Calculated properties

Crystal  Space group  System  experiment  Functional  Remark  Result
α-MoSi2  I4/mmm  -1% biaxial strain in the (110) plane  -  CHGNet 0.3.0 (machine-learned potential)  -  energy relative to the unstrained cell 2.987 meV/atom; mean in-plane stress, positive in tension -3.490 GPa
AsGa5N2P2  I-4m2  -  -  BLYP  doubtful  density of states within about 0.2 eV of the Fermi level 0.027 states/eV per atom
baddeleyite (zirconium oxide)  -  ε_biax = -1.5% in the (001) plane  ZrO2 (P21/c): a = 5.147, b = 5.204, c = 5.313 Å (X-ray powder diffraction, on the paper's own axes); unstrained ZrO2 (baddeleyite, P21/c): density 5.89 g/cm³ (specific gravity)  PBE  -  lattice constant a 5.114 Å; lattice constant b 5.166 Å; lattice constant c 5.449 Å; density 5.758 g/cm³; mean distance to the nearest neighbour 2.073 Å; shortest distance from Zr to its first shell of neighbours 2.034 Å
β-Nb2N  P-31m  -3.6% biaxial strain in the (0001) plane  unstrained Nb2N (phase not stated): band gap 0 eV (a metal, no gap)  PBE  -  calculated band gap 0.00 eV
Al2AsIn2P3  Pm  -  -  r2SCAN+D3(BJ)  -  calculated band gap 1.33 eV
AgBiO2  R-3m  -  -  MACE-MPA-0 (machine-learned potential)  -  volume 18.9 Å³ per atom
copper indium selenide  P6_3/mmc  -  CuInSe2 (I-42d): electron mass 0.09 m_e (n-type)  PBEsol+U  doubtful: the gap is so narrow that the bands may be inverted  mean electron effective mass 0.11 electron masses
Ge2SeTe  P21/m  -  -  rev-vdW-DF2  -  volume 25.8 Å³ per atom
IrRu  P-6m2  ε_biax = -1% in the (0001) plane  -  r2SCAN+rVV10  -  volume 13.6 Å³ per atom
Zr3Si5C8  P-4  +1.5% biaxial strain in the (100) plane, other dimensions held  -  PBE  -  mean electron effective mass 0.48 electron masses
Mo2S3Se  P-6m2  -  -  PBE+D3(BJ)  -  formation energy -0.92 eV per atom
tin diiodide  -  nanosheet  -  PBEsol  -  ionization potential 5.83 eV
α-germanium(II) sulfide  -  -  smallest direct gap 1.7 eV (single crystal, 20 K, photoreflectance)  GW (G₀W₀@PBEsol)  -  calculated smallest direct gap 1.732 eV
BaSrHgBi2  P3m1  -  -  PBEsol  -  calculated band gap 0.00 eV
manganese dichloride  C2/m  ε_biax = +2.4% in the (001) plane  -  HSE06  -  calculated band gap 5.03 eV
CaCu2O4Sr  P4/mmm  ε_biax = +1% in the (001) plane  -  MACE-MPA-0 (machine-learned potential)  -  volume 13.0 Å³ per atom